compound & space group & case & measured & functional & remark & highest zone-center phonon [cm⁻¹] \\
\hline
Sn$_2$S$_5$ & C2/m, No. 12 & - & - & PBEsol & without LO-TO splitting & 409 \\
zinc-blende CdTe & F-43m & - & highest zone-centre phonon = 141 cm⁻¹ (Raman scattering) & Stillinger-Weber (force field) & without LO-TO splitting & 170 \\
PtTe2 & Pnnm & - & - & BEEF-vdW & without LO-TO splitting & 143 \\
Hg₄SSeTe₂ & I-42m, #121 & +2.4% strain along [110], no Poisson relaxation & - & PBEsol & without LO-TO splitting & 223 \\